[MACE-MPA-0 (machine-learned potential)] Zn2SnAs3 (space group Cm, #8), Cm order: bulk modulus = 51 GPa
[PBEsol+DMFT] MnN2S2 (space group P-3m1): largest lasting moment of a d shell in the paramagnet = 3.183 μB, largest instantaneous moment of a d shell = 3.414 μB
[SG4] KIn3As2Se2 (space group P-4m2, #115): volume = 32 Å³/atom
[WC] HgZnSSe (space group P63mc, #186): energy of formation = -0.4 eV/atom
[BEEF-vdW] HfCoPdIn (space group P-43m, #215) (remark: doubtful: it includes the strain energy of another functional's geometry): energy relative to the F-43m order = -42.68 meV/atom
[rVV10] CS2 (space group P42/mnm, #136), at 2 GPa (remark: without LO-TO splitting): top optical phonon = 1479 cm-1; vs observed: CS2 (Cmce) at ambient pressure: highest zone-centre phonon = 1530 cm⁻¹ (ATR infrared)
[optB88-vdW] ReCo3 (space group P63/mmc, #194), on the lattice of ReIr3: net moment = 0.5 μB/atom
[PBEsol] MnFe2 (space group Fmmm), -0.8% biaxial strain in the (001) plane: net moment = 1.6 μB/atom